DFT results

We ran PBEsol on Nb2Fe2In (P4/mbm) and found that its volume per atom is 14.9 Å³/atom.
When trigonal magnesium titanium fluoride (MgTiF6) (P-31c) (+1.5% uniaxial strain along [0001]) is calculated with HSE06, the calculated Eg is 6.99 eV.
When Pb2Ge5SeTe6 (R3m) is calculated with MACE-MPA-0 (machine-learned potential), the formation energy from the elements is -0.20 eV atom⁻¹.
We ran MS0 on orthorhombic CoNi3Al2 intermetallic (Pmmm) (spins up-up-down) (remark: doubtful) and found that its energy referenced to the solution from a parallel initial spin alignment is -2.805 meV per Co atom.
We ran AM05 on triclinic indium aluminum gallium sulfide (In2AlGaS4) (P1) and found that its hole effective mass mh* harmonically averaged over directions is 0.300 m0.
When tetragonal Cu3AsS4 (+1.2% biaxial strain in the (100) plane) is calculated with r²SCAN, the volume per atom is 18.3 Å³/atom. As measured, unstrained Cu3AsS4 (Pmn21) has a volume of 18.37 Å³/atom (diffraction).
We ran HSE06 on monoclinic CaSbO3 (C2/m) and found that its average Ca-site bond length (5 nearest neighbors) is 2.404 Å.
When Hf3TiNi6 (Amm2) is calculated with PET-OMat-S (machine-learned potential), the formation energy from the elements is -0.45 eV atom⁻¹.
We ran HSE06+D3(BJ) on tetragonal AgCuBi2O2S2 (P-4m2) and found that its calculated min. direct gap is 1.765 eV, its hole effective mass mh* harmonically averaged over directions is 0.536 m0 and its median optical transition energy E_med is 5.507 eV.
When cubic TiRuAl2 intermetallic (F-43m) is calculated with MVS (remark: doubtful), the me* is 0.91 m0.
When monoclinic SiF4 (C2/c) is calculated with r²SCAN+rVV10, the me* is 0.62 m0.
When cubic Ce3GeN (Pm-3m) is calculated with PBEsol, the formation energy from the elements is -0.94 eV atom⁻¹.
When YLuCl2Br4 (C2) (+0.75% biaxial strain in the (001) plane) is calculated with r²SCANh, the calculated Eg is 5.39 eV.
When Hf4CoNi3Ge4 (I-42m) (+2% biaxial strain in the (001) plane, other dimensions held) is calculated with r²SCAN, the calculated Eg is 0.00 eV.
When rhombohedral Y4PdCu2Zn intermetallic (R-3m) is calculated with MACE-MPA-0 (machine-learned potential), the volume per atom is 21.9 Å³/atom.
We ran r²SCAN on hexagonal RbPbGeO3F (P-6m2) and found that its hole effective mass mh* harmonically averaged over directions is 0.818 m0.
We ran r²SCAN-L on CaPbP2O8 (C2/c) and found that its hole effective mass mh* harmonically averaged over directions is 2.045 m0.
When Rh2O3(II)-type Fe2O3 (Pbcn) (-1.5% biaxial strain in the (100) plane) is calculated with HSE06, the calculated Eg is 2.15 eV. Experimentally, unstrained Fe2O3 (α) has a band gap of 2.2 eV (300 K, indirect).
We ran PET-OMAD-S (machine-learned potential) on tetragonal cadmium mercury zinc selenide (Cd2Hg2ZnSe5) (I-4m2) and found that its wavenumber of the lowest-lying optical phonon at the Brillouin zone centre (negative if imaginary) is 16.38 cm^-1.
We ran SevenNet-0 (machine-learned potential) on CaGdPTe (R3m) and found that its modulus of rigidity (Hill average) is 28.67 GPa, its VRH-averaged elastic modulus E is 72.87 GPa, its elastic constant C11 is 91.75 GPa, its elastic constant C12 is 32.77 GPa, its elastic constant C13 is 36.29 GPa and its elastic constant C33 is 82.92 GPa.
We ran SCAN on Pd6Se (R-3m) and found that its mean density of states in a window of roughly ±0.2 eV centred on EF is 0.768 states/eV per atom.
We ran LDA on orthorhombic Ge3NbO8 (Cmmm) (on the lattice of Hf3NbO8) and found that its mean density of states in a window of roughly ±0.4 eV centred on EF is 0.158 states/eV per atom.
We ran MACE-MPA-0 (machine-learned potential) on tetragonal CoPt2Pd intermetallic (P4/mmm) (remark: without LO-TO splitting) and found that its highest Γ-point phonon frequency is 209 cm^-1.
When cubic palladium telluride (PdTe) (Fm-3m) is calculated with AM05, the mean density of states in a window of roughly ±0.2 eV centred on EF is 0.634 states/eV per atom and the average Fermi velocity is 9.299 10⁵ m/s.